| formula | space group | case | functional | remark | result | observed |
|---|---|---|---|---|---|---|
| Be3ZnO4 | Amm2 | [010] axis strained uniaxially by +0.75% | DFT-PBE | - | hole effective mass (harmonic mean over directions) 1.329 mₑ; strain energy 0.300 meV per atom; uniaxial tensile stress (negative in compression) 1.714 GPa | - |
| CsKPtCl3Br3 | R3m | - | DFT-PBE | - | shear modulus (VRH average) 4.58 GPa; Young's modulus (Voigt–Reuss–Hill average) 11.63 GPa; elastic stiffness c11 14.60 GPa; elastic stiffness c12 5.45 GPa; elastic stiffness c13 4.47 GPa | - |
| FeCo2Ni | P4/mmm | - | DFT-PBEsol | - | D_calc 9.030 g/cm3; average distance from each atom to its closest neighbor 2.465 Å; a-axis length 3.486 Å; c lattice constant 3.518 Å; mean distance d_avg of the 12 nearest atoms from the Ni site 2.472 Å | - |
| CaCu5-type LaCu5 | - | - | PET-OMat-S (machine-learned potential) | - | ΔEf -0.16 eV/atom | formation enthalpy -75.7 kJ/mol (298 K) |
| WTi3S3Se5 | Pm | under biaxial strain of +2.25% in the (001) plane, other dimensions fixed | PBE+D3(BJ) | - | average DOS within approximately ±0.4 eV of the Fermi level 0.552 states/eV per atom; strain energy 10.53 meV per atom; average of the two in-plane principal stresses (tension taken as positive) 4.022 GPa | - |
| SnMoS2Se2 | P3m1 | under biaxial strain of -0.75% in the (0001) plane | r2SCAN+rVV10 | - | perpendicular strain ε⊥ along the (0001) normal 0.458 % | - |
| Zn4S3O | P3m1 | -2% biaxial strain in the (0001) plane | DFT-PBEsol | - | cell volume per atom 16.8 Å3/atom | - |
| MgIn2HfO6 | P-3m1 | [11-20] axis strained uniaxially by +2.25% | DFT (LDA) | doubtful | hole effective mass (harmonic mean over directions) 1.653 mₑ | - |
| indium metal | Pm-3m | - | DFT (LDA) | - | average DOS within approximately ±0.2 eV of the Fermi level 0.505 states/eV per atom; average Fermi velocity 13.78 10⁵ m/s | - |
| LaCu3S3 | R-3 | - | DFT-PBEsol | - | cell volume per atom 18.1 Å3/atom | - |
| Li6MgCl8 | Fm-3m | under biaxial strain of -2.25% in the (110) plane, other dimensions fixed | DFT (LDA) | - | average distance from each atom to its closest neighbor 2.438 Å; shortest Mg–X distance (X in the first shell) 2.432 Å; maximum distance from Mg to its first-shell neighbors 2.439 Å | - |
| MgMnSe2 | Cm | +1.5% biaxial strain in the (001) plane, other dimensions held | DFT-PBE | - | magnetic moment 1.25 μ_B/atom | - |
| ordered Ga0.5Al0.5 | R-3m | - | LDA+SOC | - | calculated energy gap 0.00 eV | - |
| KInS2 | R-3m | on the lattice of AgInS2 | revTPSS | - | calculated Eg (direct) 3.008 eV | - |
| hafnium(IV) selenide | Pca21 | - | LAK | doubtful: it includes the strain energy of another functional's geometry | ΔE relative to P21/c 37.55 meV per atom | - |
| hexagonal close-packed osmium | - | under 7.5 GPa pressure | LAK | - | cell volume per atom 14.0 Å3/atom | Os (P63/mmc) at ambient pressure: volume 13.98 Å³/atom (diffraction) |
| Ca2ScBiO6 | P4/mmm | - | MACE-MPA-0 (machine-learned potential) | - | cell volume per atom 14.3 Å3/atom | - |
| bismuth orthoniobate | Cmmm | - | WC | doubtful: it includes the strain energy of another functional's geometry | ΔEf -2.02 eV/atom | - |
| AlGeSiO6 | P2 | under biaxial strain of -1.6% in the (001) plane | PET-OMAD-S (machine-learned potential) | - | strain energy 2.161 meV per atom; average of the two in-plane principal stresses (tension taken as positive) -1.399 GPa | - |
| ordered Sn0.25Ge0.125Si0.625 | Cm | - | DFT-PBE | - | B0 64 GPa | - |
| NiAs-type chromium(II) telluride | - | under biaxial strain of -1.2% in the (11-20) plane | DFT-PBEsol | - | average DOS within approximately ±0.2 eV of the Fermi level 0.718 states/eV per atom; spin polarization ratio near the Fermi energy 38.05 %; largest atomic spin magnetic moment 2.920 μB; strain energy 1.874 meV per atom; average of the two in-plane principal stresses (tension taken as positive) -0.811 GPa | unstrained CrTe (NiAs type, P63/mmc): ordered moment 2.45 μB (for Cr) |
| NbRu | P4/mmm | [110] axis strained uniaxially by -2.4% | DFT-PBEsol | - | average DOS within approximately ±0.2 eV of the Fermi level 1.146 states/eV per atom; average Fermi velocity 4.748 10⁵ m/s; uniaxial tensile stress (negative in compression) -4.015 GPa | - |
| SnSi2Ge3 | Imm2 | - | DFT-PBEsol | doubtful: the gap is so narrow that the bands may be inverted | hole effective mass (harmonic mean over directions) 0.082 mₑ | - |
| SnSSe | P21/m | - | PBE+D3(BJ) | - | ΔEf -0.44 eV/atom | - |